Comparing methods with experiment: volume

Zr2Co (I4/mcm). In the lab it is 18.62 Å³/atom (diffraction). Calculations give 17.64 Å³/atom with PBEsol, 18.34 Å³/atom with PET-OMATPES (a learned potential that was trained on r2SCAN), at its own relaxed structure and not DFT's, 18.43 Å³/atom with r2SCAN, 17.09 Å³/atom with LDA and 19.4 Å³/atom with PBE0.

Hg2SnSe4 (I-4). In the lab it is 27.55 Å³/atom (diffraction). Calculations give 27.73 Å³/atom with PBEsol, 28.12 Å³/atom with r2SCAN+rVV10, 29.01 Å³/atom with r2SCAN, 28.21 Å³/atom with MACE-MPA-0+D3(BJ) (machine-learned potential) and 26.57 Å³/atom with LDA.

Sr2InTaO6 (P21/c). Measurements give 13.35 Å³/atom (diffraction). Calculations give 13.78 Å³/atom with PBE, 13.42 Å³/atom with r2SCAN, 13.38 Å³/atom with HSE06, 13.35 Å³/atom with PBEsol and 13.87 Å³/atom with MACE-MPA-0 (machine-learned potential).

C12H16N6NiO2S2 (P-1). Measurements give 11.05 Å³/atom (293 K, diffraction). Calculations give 10.27 Å³/atom with r2SCAN+rVV10.

C4H8N10O8 (P-1). In the lab it is 9.79 Å³/atom (296 K, diffraction). Calculations give 9.823 Å³/atom with HSE06+D3(BJ), 8.721 Å³/atom with LDA, 10.07 Å³/atom with vdW-DF2, 9.331 Å³/atom with BLYP+D3 and 9.306 Å³/atom with r2SCAN+rVV10.

Pu(TeO3)2 (P21/c). Measurements give 14.92 Å³/atom (diffraction). Calculations give 15.31 Å³/atom with r2SCAN+U and 15.3 Å³/atom with r2SCAN.

L12 ScRh3. Measurements give 14.83 Å³/atom (diffraction). Calculations give 14.64 Å³/atom with HSE06, 14.51 Å³/atom with PBEsol, 14.64 Å³/atom with PBE0, 14.61 Å³/atom with PBE+D3 and 14.78 Å³/atom with r2SCAN.

C22H18N4O6S2 (P21/c). Measurements give 9.99 Å³/atom (123 K, diffraction). Calculations give 10.52 Å³/atom with MACE-MPA-0+D3(BJ) (machine-learned potential), 9.695 Å³/atom with r2SCAN+D3(BJ), 9.841 Å³/atom with r2SCAN+D3(BJ)-ATM, 9.893 Å³/atom with HSE06+D3 and 9.733 Å³/atom with rVV10.

DyAsO4 (I41/amd). Measurements give 13.10 Å³/atom (diffraction). Calculations give 13.05 Å³/atom with r2SCAN, 13.64 Å³/atom with MACE-MPA-0 (machine-learned potential), 13.1 Å³/atom with PBEsol, 13.49 Å³/atom with PBE and 13.14 Å³/atom with PBEsol+U.

Ni3Ti-type HfPt3. In the lab it is 15.83 Å³/atom (diffraction). Calculations give 16.09 Å³/atom with r2SCAN, 16.34 Å³/atom with PET-OMat-S (machine-learned potential), 16.44 Å³/atom with PBE and 15.84 Å³/atom with PBEsol.

Cs3ZnCl5 (I4/mcm). Experiment gives 34.39 Å³/atom (292 K, diffraction). Calculations give 36.45 Å³/atom with SevenNet-l3i5 (machine-learned potential), 33.22 Å³/atom with PBEsol, 34.08 Å³/atom with SevenNet-l3i5+D3(BJ) (machine-learned potential), 34.64 Å³/atom with r2SCAN and 36.7 Å³/atom with PBE.

KBiP4O12 (P21/c). In the lab it is 13.50 Å³/atom (diffraction). Calculations give 13.68 Å³/atom with r2SCAN.